DFT results

Q: What does r2SCAN+D3(BJ)-ATM give for the (11-20) facet of rhombohedral Y4Ag2InGa intermetallic (space group R-3m, no. 166) (7.7 Å slab)?
A: The work function φ is 3.7 eV.

Q: What does PET-OMat-S (machine-learned potential) give for a neutral Al vacancy (site 2 of 6) in Al6BP7 (space group R3m) (42-atom cell, from the pure elements)?
A: The E_f is 4.7 eV.

Task: estimate the LDA result for substitutional chlorine on the phosphorus site in wurtzite GaP (substitution level 1/18).
Answer: calculated largest Eg near the Fermi energy 0.805 eV and calculated energy of the lowest unoccupied state relative to the highest occupied state 0.000 eV
As measured, GaP (P63mc) has a band gap of 2.19 eV (nanostructure, film, 10 K, photoluminescence excitation).

Task: estimate the LDA result for the (010) monoclinic Cd2Mg2S3Se surface (space group Cm, no. 8) (6.2 Å slab).
Answer: E_vac − E_CBM 3.9 eV

Q: What does PBEsol give for MgLaPd (space group P-62m)?
A: The V/N is 23 Å3/atom.

Task: estimate the HSE06 result for orthorhombic In4BiP3 (indium bismuth phosphide) (space group Imma, no. 74).
Answer: calculated band gap 0.4 eV

Task: estimate the PBEsol result for neutral antisite nickel on the rhodium sublattice (next to 8 Ni and 4 Rh) in tetragonal Rh3Ni2 intermetallic (space group I4/mmm, no. 139) (25 atoms per supercell) (remark: doubtful: the cells may be in different spin or electronic states, so their differences needn't come from the stated change).
Answer: density of electronic states g(E) within roughly 0.4 eV on either side of the Fermi level 1.752 states/eV per atom

Task: estimate the LDA result for Mg2Ti4CN (space group P-3m1).
Answer: calculated band gap 0.0 eV